{"compound": "Mg3Ti3In2", "space_group": "Amm2, orthorhombic", "method": "PBEsol", "mean atomic volume [Å^3/atom]": 19.1}
{"compound": "2H-gallium phosphide", "system": "(10-10) in-plane biaxial strain of -1.5%", "method": "r²SCAN", "mean atomic volume [Å^3/atom]": 19.8, "lab value": "unstrained GaP (F-43m): volume 20.24 Å³/atom (diffraction)"}